Sr2Sc2O5 (C2/m, No. 12) (on the lattice of Ba2Sc2O5) was studied in LMBJ, where its calculated band gap equals 5.66 eV. Within WC, VFe4Pd (F-43m, No. 216) (remark: doubtful) is found to have a calculated band gap of 0.00 eV. Within GW (G0W0 from HSE06), CaAg2GeS4 (I222) (-0.75% uniaxial strain along [100]) is found to have a calculated band gap of 1.69 eV. Within HISS, FeC2N2S2 (C2/m, No. 12) (-0.75% uniaxial strain along [100]) (remark: not the ground state) is found to have a calculated band gap of 3.63 eV. In experiments on unstrained FeC2N2S2 (C2/m), the band gap is 3.2 eV (powder, diffuse reflectance). Within PBEsol+DMFT, Mo4B2SnGe (P-6m2, No. 187) is found to have a calculated band gap of 0.00 eV. PbCd5Te2S4 (P1, No. 1) was studied in DFT-HSE06, where its calculated band gap equals 2.08 eV. Within PBEsol+DMFT, MoBr6 (P-31m, No. 162) (at 3 GPa) is found to have a calculated band gap of 0.00 eV. Within DFT-r2SCAN, TaRu (Cmmm) is found to have a calculated band gap of 0.00 eV.